Simulation summary

With HISS, we obtain for Ga4Al3P3Sb4 (#160) a calculated electronic band gap of 0.5 eV.
Calculations on Ga3B4P7 (#119) (at p = 6 GPa) with HLE16 yield a calculated electronic band gap of 1.1 eV.
Calculations on tetragonal LaNbO4 with hybrid DFT (HSE06) yield a calculated electronic band gap of 5.9 eV. In experiments on LaNbO4 (monoclinic fergusonite, C2/c), the band gap is 4.35 eV (powder, UV-vis diffuse reflectance).
Calculations on FeAuF6 (#148) ((10-10) biaxial strain, ε = -0.8%) with hybrid DFT (HSE06) yield a calculated electronic band gap of 2.6 eV.
Calculations on Ba2GeO4 (#139) (+2% uniaxial strain parallel to [001]) with DFT (LDA) yield a calculated electronic band gap of 2.6 eV.
Calculations on NbV2RuN4 (#156) with hybrid DFT (HSE06) yield a calculated electronic band gap of 0.0 eV.
With hybrid DFT (HSE06), we obtain for Ta4NbVN6 (#174) a calculated electronic band gap of 0.0 eV.
Calculations on WRh (#51) with hybrid DFT (HSE06) yield a calculated electronic band gap of 0.0 eV. In the lab, WRh (phase not stated) shows a band gap of 0 eV (a metal, no gap).
Calculations on B3P2Bi (#156) (lattice fixed to that of B3P2Sb) with DFT (LDA) yield a calculated electronic band gap of 0.0 eV.
Calculations on Rh2Sn3Pb (#42) with WC yield a calculated electronic band gap of 0.0 eV.
With HSE12s, we obtain for D019 MoRh3 (#194) a calculated electronic band gap of 0.0 eV.
With TASK, we obtain for chalcopyrite ZnGeAs2 ((001) biaxial strain, ε = +3.6%) a calculated electronic band gap of 0.7 eV. As measured, unstrained ZnGeAs2 (chalcopyrite, I-42d) has a band gap of 1.15 eV (at Γ).
Calculations on Li2BaCaAs2 (#164) (lattice fixed to that of Li2BaCaP2) with PBE0 yield a calculated electronic band gap of 1.8 eV.
With TPSS, we obtain for MnGe4 (Im-3m) a calculated electronic band gap of 0.0 eV.
Calculations on Pt2AgB (P-3m1) with vdW-DF-cx yield a calculated electronic band gap of 0.0 eV.
Calculations on HfZrCoNi (Amm2) (-1% biaxial strain in the (001) plane) with hybrid DFT (HSE06) yield a calculated electronic band gap of 0.0 eV.
Calculations on BaSrMgWO6 (#216) with MS2 yield a calculated electronic band gap of 3.0 eV.
With AM05, we obtain for CaC2 (P42/mnm) a calculated electronic band gap of 1.8 eV.
With HSEsol+SOC, we obtain for LaPd4Ag2 (#139) a calculated electronic band gap of 0.0 eV.
With evGW0@r²SCAN, we obtain for Al5P2AsBi2 (#119) (lattice fixed to that of Al5P2AsSb2) a calculated electronic band gap of 1.0 eV.
With r²SCAN0, we obtain for PbSnS2 (#166) ((0001) biaxial strain, ε = +0.5%) (remark: doubtful) a calculated electronic band gap of 0.8 eV. Experiment gives unstrained PbSnS2 (Pnma) an optical gap of 1.05 eV.
With r²SCAN+D3(BJ)+SOC, we obtain for AlGaO2Cl2 (#25) (lattice fixed to that of AlInO2Cl2) a calculated electronic band gap of 4.5 eV.
Calculations on AlSiP (#156) (uniaxially strained by -4.5% along [0001], zero transverse strain) with hybrid DFT (HSE06) yield a calculated electronic band gap of 1.3 eV.
With DFT (r2SCAN), we obtain for Ta4Si3Ge (#12) a calculated electronic band gap of 0.0 eV.
Calculations on CdHg3Te3Se (#8) with DFT-PBEsol yield a calculated electronic band gap of 0.0 eV.
Calculations on BaCaIn2Al2Te8 (#89) ((001) biaxial strain, ε = -2%) with DFT (r2SCAN) yield a calculated electronic band gap of 1.0 eV.
Calculations on TiGeO4 (#88) with hybrid DFT (HSE06) yield a calculated electronic band gap of 4.3 eV.
With hybrid DFT (HSE06), we obtain for Hf2Rh (#140) a calculated electronic band gap of 0.0 eV. In experiments on Hf2Rh (Ti2Ni type, Fd-3m), the band gap is 0 eV (a metal, no gap).
With HSEsol, we obtain for In2PdNi (P4/mmm) (+4.5% shear strain between [001] and [100]) a calculated electronic band gap of 0.0 eV.
With vdW-DF-cx, we obtain for Ca2GeO4 (Ama2) a calculated electronic band gap of 3.5 eV.
Calculations on InAl2BN4 (P-42m) (+3% biaxial strain in the (001) plane, other dimensions held) with HSE03 yield a calculated electronic band gap of 2.6 eV.
With hybrid DFT (HSE06), we obtain for Cu3Zn2Sb (P-3m1) a calculated electronic band gap of 0.0 eV.